Within mBEEF, LaIrGaSi [Cmcm] is found to have a DOS within ~0.2 eV of E_F of 0.618 states/eV per atom.
MgGe2 [R-3m] was studied in PET-OMat-S (machine-learned potential), where its atomic volume equals 21.4 Å³ per atom.
GaS (gallium(II) sulfide) [R-3m] (+2.4% uniaxial strain along [11-20], other dimensions held) was studied in DFT (LDA) (remark: doubtful), where its average electron effective mass equals 0.35 m₀.
cubic SrVO3 was studied in DFT-PBEsol (remark: doubtful), where its atomic volume equals 11.2 Å³ per atom. Measurements on it find a volume of 11.35 Å³/atom (diffraction).